First-principles data

OPb (P42/mnm) / HSE06 / calculated smallest direct gap 0.625 eV [experiment: OPb (P4/nmm): smallest direct gap 2.84 eV (300 K, optical absorption)]
Al2GaIn3N6 (P3m1) / PBEsol / bulk modulus K 160 GPa
C4N4PtZn (P42/mcm) / PBEsol / static k value 3.5
Al2AsGaP2 (Imm2) / PET-OMAD-S (machine-learned potential) / E_f -0.47 eV/atom
NbPRu (F-43m) / LDA / bulk modulus K 226 GPa
AgMgSn (P63/mmc) / optB86b-vdW (remark: doubtful) / DOS within ~0.2 eV of EF 0.428 states/eV per atom
Co2N (Pnnm), under +3.6% shear between [010] and [100] / r2SCAN / lowest q = 0 optical phonon frequency ν_opt (minus sign if imaginary) 120.0 cm⁻¹
B2GeO6Zn (R-3) / PBEsol / Hill shear modulus 84.40 GPa / polycrystalline Young's modulus (Hill) 218.4 GPa / C11 393.6 GPa / C12 140.0 GPa / C13 92.15 GPa
MgHfPd2 (Fm-3m), +2% biaxial strain in the (111) plane / PBEsol / atomic volume 17.1 Å^3/atom
Ge2HfSn (P3m1) / r2SCAN / density ρ 6.435 g/cm3 / mean nearest-neighbour distance 2.642 Å / lattice parameter a 4.327 Å / cell parameter along the c axis 21.13 Å / ⟨d⟩ from the Hf site to its 4 NNs 2.635 Å
AuGaNiSr (R3m) / HSE03 (remark: without LO-TO splitting) / top zone-centre optical mode 201 cm⁻¹
Mg3Sc4Zr (P4/mmm) / rVV10 (remark: doubtful: it includes the strain energy of another functional's geometry) / E_f -0.03 eV/atom
Bi2Sn2Te5 (Cm) / PET-OMat-S (machine-learned potential) / atomic volume 36.5 Å^3/atom
CoCuMn3Zr (R3m) / AM05 / DOS within ~0.4 eV of EF 1.282 states/eV per atom / degree of spin polarisation around EF 3.05 % / maximum site-projected spin moment 0.455 μ_B
NbTaV (P3m1) / PBEsol / ΘD (elastic) 270.5 K
LuGaAl2Se6 (R3m) / PBEsol / calculated electronic band gap 0.53 eV
B2Ga5InSb8 (R3m), uniaxial strain ε = -2% along [11-20] / HSE06 / calculated electronic band gap 0.00 eV
SeZr (P63/mmc) / HSE06 / DOS within ~0.2 eV of EF 0.224 states/eV per atom
Al4N3Sb (Pmm2) / PBEsol+D3(BJ) / atomic volume 13.1 Å^3/atom
NbV3Ni4 (I4mm) / HSE06 / E_f -0.10 eV/atom
BIr4Mg2Sc2 (I4/mmm) / r2SCAN / atomic volume 15.2 Å^3/atom
AsBi2K4PSr4 (I4mm) / evGW0@r2SCAN / calculated electronic band gap 1.68 eV
As5BGa3In (Cm) / PET-MAD-S 1.6 (machine-learned potential) / Hill shear modulus 44.63 GPa / polycrystalline Young's modulus (Hill) 110.3 GPa / maximum zone-centre phonon frequency ω_max of the modelled cell 575.4 cm⁻¹ / excess enthalpy over a mechanical mixture of Imm2 InGa4As5 and Imm2 InB4As5 51.61 meV/atom / ν_VRH 0.235 / calculated Vickers hardness (empirical relation) 6.739 GPa
MgCd3S4 (R3m), -4.5% biaxial strain in the (10-10) plane / HSE06 / cell parameter along the c axis 38.56 Å / density ρ 4.293 g/cm3 / mean nearest-neighbour distance 2.475 Å / shortest Mg–neighbor distance in the first coordination shell 2.402 Å / first-shell Mg bond distance (max.) 2.487 Å / strain perpendicular to the (10-10) plane 4.833 %